Within PBEsol, Ta2Nb2AsP3 [Cm, #8] is found to have an incompressibility of 204 GPa.

Na2BiOF5 [I4mm, #107] was studied in PBEsol, where its calculated smallest valence-to-conduction band gap at the same k-point equals 1.798 eV.

hcp Cd [P63/mmc, #194] was studied in PBEsol (remark: doubtful: it relaxed to a cell whose proportions differ from the given one's by over 8%; without LO-TO splitting), where its ω_max(Γ) equals 116 cm-1.

Within MGGAC, SrCoS2O8 [C2/m, #12] is found to have a largest atomic spin magnetic moment of 2.797 μ_B.

CsH2I [Pmmn, #59] (biaxially strained by +2.4% in the (001) plane) was studied in PET-OMAD-S (machine-learned potential), where its total energy per atom referenced to zero strain equals 1.824 meV atom⁻¹ and its average of the two in-plane principal stresses (tension taken as positive) equals 0.388 GPa.

VNi [Cmmm, #65] was studied in vdW-DF2, where its volume equals 12.8 A^3/atom.

Within PBEsol, spinel MnV2O4 (remark: not the ground state) is found to have a density of states within about 0.4 eV of the Fermi energy of 0.807 states/eV per atom, a spin polarisation in the vicinity of the Fermi level of 66.33 % and a largest atomic spin magnetic moment of 3.939 μ_B. In the lab, it shows an ordered moment of 4.2 μB (for Mn, roughly, at 5 K, by neutron diffraction, on a powder).

Within r2SCAN, PtRhB2 [I-4m2, #119] (under an applied pressure of 3 GPa) is found to have an a of 3.772 angstrom, a cell length c of 7.401 angstrom, a crystal density of 10.08 g/cm^3, a mean NN distance of 1.921 angstrom, a minimum distance from Pt to its nearest neighbors of 2.133 angstrom and a distance from Pt to its farthest first-shell neighbor of 2.133 angstrom.